Computed values

Q: What does PBEsol give for Ga3PAs2 in P63mc, no. 186?
A: The E_form is -0.33 eV/atom.

Q: What does PBE+D3(BJ) give for rock-salt potassium fluoride (remark: doubtful: it includes the strain energy of another functional's geometry)?
A: The E_form is -2.81 eV/atom.
Experiment gives KF (Fm-3m) a formation enthalpy of -568.7 kJ/mol, or -2.947 eV/atom (298 K, thermochemical table).

Q: What does MACE-MPA-0 (machine-learned potential) give for orthorhombic lanthanum tantalate?
A: The E_form is -3.43 eV/atom.

Q: What does LDA give for a sheet of VSn2S3Se3 in Cm (1 layer) (remark: doubtful: it includes the strain energy of another functional's geometry)?
A: The E_form is -0.44 eV/atom.

Task: estimate the r²SCAN+rVV10 result for LaYNb2O8 in C2, no. 5 (remark: doubtful: it includes the strain energy of another functional's geometry).
Answer: E_form -3.43 eV/atom

Task: estimate the PET-OMat-S (machine-learned potential) result for K3ZnHg2Sb3 in R32, no. 155.
Answer: E_form -0.35 eV/atom

Q: What does PET-OMAD-S+D3(BJ) (machine-learned potential) give for ordered InTe0.125S0.125Se0.75 in Cm, no. 8?
A: The E_form is -0.41 eV/atom.

Task: estimate the r²SCAN result for TaNbAs4 in Cm.
Answer: E_form -0.58 eV/atom

Q: What does LDA give for hafnium ditelluride (HfTe2) in P-3m1, no. 164 (remark: doubtful: it includes the strain energy of another functional's geometry)?
A: The E_form is -0.82 eV/atom.

Q: What does vdW-DF-cx give for a 2D sheet of BiSb5Te9 in Cm, no. 8 (1L) (remark: doubtful: it includes the strain energy of another functional's geometry)?
A: The E_form is -0.07 eV/atom.

Q: What does PBE+D3(BJ) give for a sheet of Bi2InSbTe6 in Cm (1 layer)?
A: The E_form is -0.11 eV/atom.

Q: What does RPBE give for a 2D sheet of NbWMo2S8 in Pm, no. 6 (1L) (remark: doubtful: it includes the strain energy of another functional's geometry)?
A: The E_form is -0.87 eV/atom.

Task: estimate the MACE-MPA-0+D3(BJ) (machine-learned potential) result for HfSnO4 in Cmmm, no. 65.
Answer: E_form -2.83 eV/atom

Q: What does PBEsol give for RuCoGeSi in P21, no. 4?
A: The E_form is -0.45 eV/atom.

Task: estimate the PBEsol result for ordered MgZnSi0.5Ge0.5O4 in Imm2, no. 44.
Answer: E_form -2.31 eV/atom

Q: What does PBEsol give for Fe2Ni in C2/m, no. 12?
A: The E_form is 0.03 eV/atom.

Q: What does LDA give for a sheet of In5GaSe5S in Cm (1 layer) (remark: doubtful: it includes the strain energy of another functional's geometry)?
A: The E_form is -0.48 eV/atom.

Task: estimate the PBEsol result for ordered RbH2Zn0.5Cd0.5OI3 in P1, no. 1.
Answer: E_form -1.12 eV/atom

Q: What does r²SCAN give for a 2D sheet of lead selenite (PbSeO3) in P21/m, no. 11 (1L) (remark: doubtful: it includes the strain energy of another functional's geometry)?
A: The E_form is -1.06 eV/atom.

Q: What does PBEsol give for Cs2PbSnI5Br in Pmmm, no. 47?
A: The E_form is -1.19 eV/atom.

Q: What does rev-vdW-DF2 give for ordered W0.5Mo0.5O3 in Pmn21, no. 31?
A: The E_form is -2.15 eV/atom.

Task: estimate the PET-OMat-S (machine-learned potential) result for TiMoGeSi3 in C2.
Answer: E_form -0.44 eV/atom

Q: What does MACE-MPA-0 (machine-learned potential) give for Ta2NbSi6 in C222, no. 21?
A: The E_form is -0.51 eV/atom.

Task: estimate the LAK result for ScTaO4 in I-4m2 (remark: doubtful: it includes the strain energy of another functional's geometry).
Answer: E_form -3.55 eV/atom

Q: What does SevenNet-0 (machine-learned potential) give for titanium oxybromide (TiOBr) in Pmmn, no. 59 (remark: doubtful: it includes the strain energy of another functional's geometry)?
A: The E_form is -2.21 eV/atom.

Task: estimate the r²SCAN result for InAl2AsBi2 in Cm, no. 8.
Answer: E_form -0.16 eV/atom

Q: What does PBE give for VMoCoNi3 in C2, no. 5?
A: The E_form is -0.13 eV/atom.

Task: estimate the PBEsol+D3(BJ) result for KAlGeO4 in P31c, no. 159 (remark: doubtful: it includes the strain energy of another functional's geometry).
Answer: E_form -2.29 eV/atom

Task: estimate the PET-MAD-S 1.6 (machine-learned potential) result for thallium arsenic selenide (Tl3AsSe3) in R3m, no. 160.
Answer: E_form -0.39 eV/atom

Task: estimate the LDA result for rutile GeO2 in P42/mnm (remark: doubtful: it includes the strain energy of another functional's geometry).
Answer: E_form -1.98 eV/atom
Experiment gives GeO2 (P42/mnm) a formation enthalpy of -580.1 kJ/mol (298.15 K).

Q: What does PET-OMat-S (machine-learned potential) give for ordered PtGe0.25Si0.75 in Pm, no. 6?
A: The E_form is -0.61 eV/atom.

Q: What does PET-OMat-S (machine-learned potential) give for monoclinic cobalt diarsenide?
A: The E_form is -0.31 eV/atom.
When it is measured, the formation enthalpy is -92.1 kJ/mol.